According to SevenNet-0 (machine-learned potential), Ta2Ti4SnPb (C2, no. 5) has a GH of 30.41 GPa, a Young's modulus (Voigt–Reuss–Hill average) of 84.32 GPa, an ω_max(Γ) of the simulation cell of 189.9 cm-1, an enthalpy of mixing ΔH_mix from the F4132 end members Ti6SnPb and Ta6SnPb of 11.60 meV per atom, a Hill-averaged Poisson ratio of 0.386 and a longitudinal wave velocity of the polycrystalline aggregate of 4.086 km/s. At the DFT (r2SCAN) level, a Cr-for-Ge substitution in double perovskite MgLa2GeO6 (substitution level 1/4) shows a cell parameter a of 5.525 Å, a length of lattice vector c of 13.32 Å, an average distance from the dopant site to its 6 nearest neighbors of 1.909 Å and a change in average atomic volume of 0.088 %. At the DFT (r2SCAN) level, a TaRuCoZn(1 1 0) slab (F-43m, no. 216) (4.2-Å-thick slab) shows a surface energy σ of 2.49 J/m2. At the DFT-LDA level, a K3OBr(1 0 0) slab (P4/mbm, no. 127) (14.5-Å-thick slab) (remark: doubtful: it includes the strain energy of another functional's geometry) shows a surface energy σ of 0.32 J/m2. According to DFT (r2SCAN), a Ni-for-Fe substitution in CuFeCl3Br (P1, no. 1) (substitution level 1/4) has a computed largest energy gap near the Fermi level of 0.541 eV and a computed E_LUMO − E_HOMO of 0.541 eV. At the MACE-MPA-0 (machine-learned potential) level, Li2IrSi3 (P63/mmc, no. 194) shows a C44 of 51.63 GPa, a Hill-averaged Poisson ratio of 0.275, a longitudinal wave velocity of the polycrystalline aggregate of 5.257 km/s, a S-wave velocity of the polycrystalline material of 2.929 km/s and an elastic-constant Debye temperature TD of 399.2 K. In experiments on it, the Debye temperature is 486 K (polycrystal, calorimetric, T^3 term of normal-state heat capacity below 7 K). At the SCAN+rVV10 level, MnFe2Ni3 (P4/mmm) shows a density of electronic states g(E) within roughly 0.2 eV on either side of the Fermi level of 0.562 states/eV per atom, a DOS spin polarization near EF of -38.56 % and a largest on-site spin moment of 3.397 μB. At the DFT (PBEsol) level, a CrCo(0 0 1) slab (Pmma, no. 51) (12.9-Å-thick slab) shows a surface energy σ of 3.40 J/m2. According to N12, a (100) surface slab of Ag4Al3 (thickness ≈ 11 Å, indexed as {211} in the underlying cubic cell, Li substituted for the outermost Ag) has a work function of 2.62 eV. At the optB88-vdW level, Ta2Ti3WRu6 (Immm) shows a density of electronic states g(E) within roughly 0.4 eV on either side of the Fermi level of 0.716 states/eV per atom. At the AK13 level, a Ge-for-In substitution (site 3 of 4) in In4TeS3 (Pm, no. 6) (Ge doping level: 6.25%) shows a total magnetization of the cell of 0.991 μB and a largest on-site spin moment of 0.304 μB. According to vdW-DF-cx, Bi substituting for Si (site 1 of 3) in Co6HfZr2Si6 (I4/mmm) (8.33% Bi) has a density of electronic states g(E) within roughly 0.4 eV on either side of the Fermi level of 0.632 states/eV per atom. At the DFT (r2SCAN) level, a neutral In vacancy (site 2 of 2) in In2GaAl3P6 (P3m1, no. 156) (supercell of 36 atoms) shows an average outward breathing displacement of the defect's nearest neighbours of -0.244 Å and a displacement d_max of the most displaced host atom of 0.362 Å. At the hybrid DFT (HSE06) level, Cu2Hg4Al2TeSe7 (Pm) (remark: doubtful: it includes the strain energy of another functional's geometry) shows an enthalpy of mixing ΔH_mix from the Pmn21 end members CuHg2AlTe4 and CuHg2AlSe4 of 8.591 meV per atom. At the SevenNet-0 (machine-learned potential) level, CsPSSe2 (Immm, no. 71) shows a cell volume per atom of 38.6 Å^3/atom. At the HSEsol level, a N-for-O substitution (next to 1 Hf and 2 Sn) in Hf2SnGeO8 (Pmmm, no. 47) (substitution level 1/24) shows a computed largest energy gap near the Fermi level of 2.655 eV, a computed E_LUMO − E_HOMO of 2.655 eV, a total magnetization of the cell of 1 μB and a largest on-site spin moment of 0.747 μB.